Computed values

[SevenNet-l3i5 (machine-learned potential)] HfSnO4 (space group P-421m, #113): volume = 12.7 Å^3/atom
[PBE] ordered Hg0.5Zn0.5Se (space group P3m1, #156): formation energy = -0.44 eV atom⁻¹
[SevenNet-l3i5 (machine-learned potential)] Mo2WHfN4 (space group P2/m, #10): formation energy = -0.62 eV atom⁻¹
[Stillinger-Weber (force field)] wurtzite ZnS (space group P63mc, #186), wurtzite starting geometry: volume = 19.7 Å^3/atom; vs lab value: volume = 19.81 Å³/atom (diffraction)